DFT results

Within LDA, orthorhombic gallium aluminum nitride Ga2AlN3 (Cmc2_1, no. 36) is found to have a calculated widest gap near the Fermi level of 2.779 eV and a calculated gap between filled and empty levels of 2.779 eV. Experimentally, Ga2AlN3 (alloy, P63mc) has a band gap of 4.09 eV (film, photoluminescence peak).
Within LDA, a neutral Sn vacancy (site 1 of 3) in monoclinic Ge3N8Sn3 (Pm, no. 6) (28-atom cell) is found to have a calculated gap between filled and empty levels of 0.000 eV.
the monoclinic platinum palladium silicide Pt5PdSi3(100) surface (C2, no. 5) (18.4 Å film) was studied in GGA-PBE, where its surface energy equals 1.3 J/m2.
Within GGA-PBE, the (110) surface of Heusler Ni2MnSn (Fm-3m) (6.4 Å film) is found to have a mean distance to the nearest neighbour of 2.552 Å, a distance between the film's outermost nuclei of 4.708 Å and a shortest distance between two atoms of 2.487 Å.
the trigonal magnesium cadmium zinc sulfide MgCdZn2S4(11-20) surface (P3m1, no. 156) (5.9 Å film) was studied in revPBE (remark: doubtful: it includes the strain energy of another functional's geometry), where its surface energy equals 0.4 J/m2.
monoclinic tantalum tungsten titanium carbide TaWTi6C8 (P2/m, no. 10) was studied in SevenNet-l3i5 (machine-learned potential), where its bulk modulus equals 259 GPa.
Within r²SCAN, a (11-20) film of LiSn2As2 (about 8 Å thick) is found to have a work function of 4.1 eV.
Within GGA-PBE, rhombohedral yttrium lutetium scandium oxide Y2LuScO6 (R3, no. 146) is found to have a shear modulus (Hill average) of 69.99 GPa, a Young's modulus (Hill average) of 181.2 GPa, a highest zone-centre vibration of the computed cell of 602.6 cm⁻¹, an energy of mixing from YLuO3 and YScO3 in the R3c structure of 5.423 meV/atom, a Poisson's ratio (Hill average) of 0.295 and a longitudinal speed of sound in a polycrystal of 6.325 km/s.
Within r²SCAN, the orthorhombic Ge2Si2TiV(110) surface (F222, no. 22) (8.4 Å film) is found to have a density of states within about 0.2 eV of the Fermi level of 0.713 states/eV per atom.
Within MACE-MPA-0 (machine-learned potential), monoclinic As3Ga3InSb (Cm, no. 8) is found to have a shear modulus (Hill average) of 25.70 GPa, a Young's modulus (Hill average) of 66.24 GPa, a Poisson's ratio (Hill average) of 0.289, a Vickers hardness (empirical estimate) of 3.881 GPa, a longitudinal speed of sound in a polycrystal of 4.072 km/s and a transverse speed of sound in a polycrystal of 2.219 km/s.
Within LDA, monoclinic BeAl2O4 (beryllium aluminate) (P2_1/m, no. 11) is found to have a formation energy of -3.2 eV/atom. Measurements on BeAl2O4 (orthorhombic, Pnma) find a formation enthalpy of -2299 kJ/mol.
the rhombohedral C2NbSi(11-20) surface (R3m, no. 160) (4.8 Å film) was studied in GGA-PBE, where its surface energy equals 1.7 J/m2.
Within SevenNet-0 (machine-learned potential), monoclinic Pb6SSe5 (P2/m, no. 10) is found to have a shear modulus (Hill average) of 19.44 GPa, a Young's modulus (Hill average) of 50.66 GPa and a Poisson's ratio (Hill average) of 0.303.
the monoclinic intermetallic Ag2Ni3Sn2(001) surface (C2/m, no. 12) (5.0 Å film) was studied in GGA-PBEsol, where its mean distance to the nearest neighbour equals 2.495 Å, its distance between the film's outermost nuclei equals 3.162 Å and its shortest distance between two atoms equals 2.441 Å.
Within GGA-PBE, rhombohedral intermetallic NiPt (R-3m, no. 166) is found to have a lattice constant a of 2.714 Å, a lattice constant c of 12.76 Å, a density of 15.54 g/cm³, a mean distance to the nearest neighbour of 2.641 Å and a shortest distance between two atoms of 2.641 Å.
A neutral S antisite on the Se site (site 1 of 3) in a sheet of SSb4Se5 (20-atom cell, from the pure elements) was studied in PET-OMat-S (machine-learned potential), where its formation energy equals 0.0 eV.